Simulation summary

Within r2SCAN meta-GGA, trigonal Cr1 H6 K2 Li1 (P-3m1, #164) is found to have a maximum local magnetic moment of 2.13 μB, a saturation magnetization of 0.00 T and a lowest energy among non-FM spin configurations, referenced to FM of -2 meV per magnetic atom.

L21 Co2TiSi was studied in r2SCAN meta-GGA, where its maximum local magnetic moment equals 1.17 μB, its saturation magnetization equals 0.50 T, its absolute value of the spin polarization at EF equals 100 % and its lowest energy among non-FM spin configurations, referenced to FM equals 144 meV per magnetic atom. When Co2TiSi (Fm-3m) is measured, the net moment is 0.49 μB/atom (at 5 K, by SQUID magnetometry, on a polycrystal).

tetragonal Fe1 Mn9 (P4/mmm, #123) was studied in r2SCAN meta-GGA, where its maximum local magnetic moment equals 3.84 μB, its saturation magnetization equals 0.47 T and its absolute value of the spin polarization at EF equals 15 %.

Within r2SCAN+U, CoRuO2(BO3) (P-3) (remark: the magnetic order is undecided) is found to have a maximum local magnetic moment of 2.70 μB, a saturation magnetization of 0.00 T and an absolute value of the spin polarization at EF of 0.00 %.

orthorhombic Fe1 In4 Mg1 O8 (P222_1, #17) was studied in r2SCAN+U (remark: the magnetic order is undecided), where its maximum local magnetic moment equals 3.48 μB, its saturation magnetization equals 0.00 T, its absolute value of the spin polarization at EF equals 0.00 % and its lowest energy among non-FM spin configurations, referenced to FM equals -3 meV per magnetic atom.

Within r2SCAN+U, B-phase VO2 is found to have a maximum local magnetic moment of 0.82 μB and a lowest energy among non-FM spin configurations, referenced to FM of 5.9 meV per magnetic atom.

monoclinic Fe3 Li5 O8 (C2, #5) was studied in r2SCAN+U (remark: the magnetic order is undecided), where its maximum local magnetic moment equals 3.94 μB, its saturation magnetization equals 0.25 T and its lowest energy among non-FM spin configurations, referenced to FM equals -16 meV per magnetic atom.

Within r2SCAN meta-GGA, rhombohedral Ge1 Mn1 Ti6 (R-3m, #166) is found to have a maximum local magnetic moment of 2.70 μB, a saturation magnetization of 0.00 T and an absolute value of the spin polarization at EF of 0.00 %.